DFT results

Task: estimate the AM05 result for Sr2SnO4 in Cmce.
Answer: calculated bandgap energy 2.95 eV
In experiments on it, the optical gap is 4.6 eV (roughly, at an unstated temperature, by optical absorption).